Calculated properties

V2SiC (space group P63/mmc, hexagonal) by DFT (r2SCAN) -> density 5.27 g/cm³, energy above competing phases 41 meV/atom, cohesive energy 5.99 eV/atom, states at Fermi level 0.48 per eV per atom
(02-21) LiNbO3-type lithium tantalate surface by DFT (r2SCAN) -> surface energy 1.4 J/m²
(01-12) LaAgO2 surface (space group R-3m, rhombohedral) by DFT (r2SCAN) -> surface energy 0.6 J/m²
CaTi2N3 (space group Immm, orthorhombic) by DFT (r2SCAN) -> energy of formation -1.7 eV per atom
FeCo5Ga2 (space group P4/mmm, tetragonal) by r²SCAN with spin-orbit coupling in second variation -> orbital moment of the most magnetic atom in r2SCAN 0.040 μB
ZrAuIn (space group F-43m, cubic) by DFT (r2SCAN) -> shear modulus 56 GPa, Young's modulus 145 GPa
(100) NaTl2InF6 surface (space group Fm-3m, cubic) by DFT (r2SCAN) -> surface energy 0.3 J/m²
ordered Mg0.5Cd0.5Se (space group P-4m2, tetragonal) by r²SCAN+rVV10 -> density 4.50 g/cm³, energy above competing phases 14 meV/atom, cohesive energy 3.22 eV/atom
Cu2CoSiO5 (space group C2/m, monoclinic), double counting: fixed, bands: r2scan, kelvin: 600 by r²SCAN+DMFT at 600 K with a fixed double counting -> magnetic ions' share of the states at the poorer edge of the gap by DMFT, taken as 0 if there is no gap or a wide band sets it 14 %
(100) antiperovskite Co3SnC surface by DFT (r2SCAN) -> surface energy 1.4 J/m²
(110) In2SnSe surface (space group I-42d, tetragonal) by DFT (r2SCAN) -> surface energy 0.4 J/m²
α-Sr3(PO4)2 (space group R-3m) by first-order quasi-harmonic phonons in HSE06 (with r²SCAN's k-mesh correction) -> volume at 300 K with vibrations by HSE06 13.14 Å³ per atom, share of the positive part of the expansion at 300 K that modes with a negative Grüneisen parameter cancel, by HSE06 0.00 % [lab value: volume 12.76 Å³/atom (diffraction)]
(22-43) Li6Pd2Si surface (space group R-3m, rhombohedral) by DFT (r2SCAN) -> work function 3.2 eV
KZrS2 (space group R-3m, rhombohedral) by r²SCAN+rVV10 -> energy of formation -1.8 eV per atom
Rb2NaAu7 (space group Cmmm), (201) surface by DFT (r2SCAN) -> surface energy 0.5 J/m²
(001) L10 NiPt surface by DFT (r2SCAN) -> work function 4.2 eV
Fe2AuGaTe4 (space group I-42m, tetragonal) by r²SCAN+rVV10 -> density 6.51 g/cm³, energy above competing phases 95 meV/atom, cohesive energy 3.42 eV/atom
Li3Ca2SbO6 (space group C2/m, monoclinic) by hybrid DFT (HSE06) -> theoretical least direct gap 5.07 eV, theoretical band gap with spin-orbit coupling 5.03 eV
Pb3Ga3TaSi2O14 (space group P321, trigonal) by DFT (r2SCAN) -> net moment 0.0 μB per atom
(10-14) BaGdPd2P2 surface (space group P63/mmc, hexagonal) by DFT (r2SCAN) -> surface energy 0.9 J/m²
Ca3Ge (space group Pm-3m) by DFT (r2SCAN) -> density 2.82 g/cm³, energy above competing phases 172 meV/atom, cohesive energy 2.90 eV/atom, states at Fermi level 0.08 per eV per atom
Li2PtAl (space group F-43m) by DFT (r2SCAN) -> net moment 0.0 μB per atom
SrCuZn2Ge (space group I4mm, tetragonal) by DFT (r2SCAN) -> volume 19 Å³ per atom
BiInS3 (space group P21/m, monoclinic) by r²SCAN+rVV10 -> volume 25 Å³ per atom